DFT results

According to r2SCAN+D3(BJ), α-N (Pa-3) (remark: doubtful: two programs disagree under rev-vdW-DF2) has a volume per atom of 19.7 Å^3/atom.
According to r2SCAN, Ca2ScRuO6 (C2/m) (on the lattice of Sr2ScRuO6) has a net spin moment of 0.30 μ_B/atom.
According to HSE06, Ni3Ca2As (R-3m) has a calculated energy band gap of 0.00 eV.
According to r2SCAN, Ti2Si (Cmcm) has a D(E) averaged from about 0.2 eV below to about 0.2 eV above EF of 0.877 states/eV per atom.
At the PBEsol level, full-Heusler Co2FeGe (-2% biaxial strain in the (110) plane) shows a mean Fermi velocity ⟨vF⟩ of 2.206 10⁵ m/s, an electron spin polarization in an energy window around EF of -66.45 %, a largest on-site spin moment of 2.748 μB, a total energy per atom referenced to zero strain of 11.53 meV/atom and an average in-plane stress (tensile positive) of -8.071 GPa.
At the r2SCAN level, Al6PtCoRu4 (P4/mmm) (+0.5% biaxial strain in the (001) plane) shows a D(E) averaged from about 0.4 eV below to about 0.4 eV above EF of 0.568 states/eV per atom, a total energy per atom referenced to zero strain of 0.705 meV/atom and an average in-plane stress (tensile positive) of 1.873 GPa.
At the PBEsol+U level, SnGd (Pm-3m) (on the lattice of LaSn) shows a net spin moment of 3.78 μ_B/atom.
At the r2SCAN level, Zn8Pd3 (C2/m) shows a bulk modulus K of 132 GPa.
According to MACE-MPA-0 (machine-learned potential), NiNb (P4/mmm) has a bulk modulus K of 190 GPa.
According to v2-sregTM, Fe2Pr2O3Se2 (I4/mmm) has a D(E) averaged from about 0.2 eV below to about 0.2 eV above EF of 0.787 states/eV per atom, an electron spin polarization in an energy window around EF of 76.99 % and a largest on-site spin moment of 3.132 μB.
According to PBEsol, Fe6CGe2 (P-62m) has a polycrystalline transverse sound velocity of 3.075 km/s and a Debye temperature from elastic constants of 465.9 K.
At the SevenNet-l3i5 (machine-learned potential) level, In4SiS4 (Cc) (+2% uniaxial strain along [010]) shows a total energy per atom referenced to zero strain of 0.351 meV/atom and a uniaxial normal stress (compression negative) of 0.199 GPa.
According to LDA, C6H5FN2 (P-1) (remark: doubtful) has a mh* (harmonic average over directions) of 4.476 m₀.
According to r2SCAN0, Sc3LaO6 (R-3) has an absorption edge at α = 10 μm⁻¹ of 7.031 eV, a R(589 nm) of 9.559 %, an optical constant n at 589 nm of 1.895, an optical extinction coefficient at a wavelength of 589 nm of 0.000, an optical constant n at 193 nm of 2.307 and an optical extinction coefficient at a wavelength of 193 nm of 0.000.
According to HSE06, NbLa3O7 (Cmcm) (+2.4% shear strain between [001] and [100]) has a calculated energy band gap of 4.46 eV. When unstrained NbLa3O7 (phase not stated) is measured, the band gap is 3.9 eV (powder).
According to HSE06+D3(BJ), C2H2BClF3N (P-1) (at 0.5 GPa) has a volume per atom of 12.3 Å^3/atom. Experiment gives C2H2BClF3N (P-1) at ambient pressure a volume of 12.98 Å³/atom (173 K, diffraction).
At the MS1 level, AgCeCu2 (P63/mmc) shows a calculated energy band gap of 0.00 eV.
According to r2SCAN+rVV10, ReMo3Se4Te4 (Pm) (+1% uniaxial strain along [010], other dimensions held) has a ⟨dNN⟩ of 2.596 Å, a min. Te–1NN distance of 2.711 Å and a maximum first-shell Te–neighbour separation r_max of 2.760 Å.
At the revTPSS level, InAlSe2 (P4/mmm) (remark: doubtful: it includes the strain energy of another functional's geometry) shows a formation energy from the elements of -0.37 eV/atom.
At the PBEsol level, AlWS4 (Pmmm) shows a volume per atom of 18.4 Å^3/atom.
According to r2SCAN+rVV10, tetragonal perovskite RuSrO3 (I4/mcm) (at 4.5 GPa) has a D(E) averaged from about 0.2 eV below to about 0.2 eV above EF of 0.235 states/eV per atom, an electron spin polarization in an energy window around EF of -90.34 % and a largest on-site spin moment of 1.420 μB. In experiments on RuSrO3 (Pnma) at ambient pressure, the ordered moment is 1.4 μB (for Ru, neutron powder diffraction).
According to MS-PBEl, Li3Au8 (C2/m) has a D(E) averaged from about 0.4 eV below to about 0.4 eV above EF of 0.259 states/eV per atom.
According to PET-MAD-S 1.6 (machine-learned potential), ZnAg2Sc (Fm-3m) (remark: without LO-TO splitting) has a top zone-centre optical mode of 223 cm-1.
At the r2SCAN level, AgPt2PdO6 (Cmmm) shows a D(E) averaged from about 0.2 eV below to about 0.2 eV above EF of 0.381 states/eV per atom.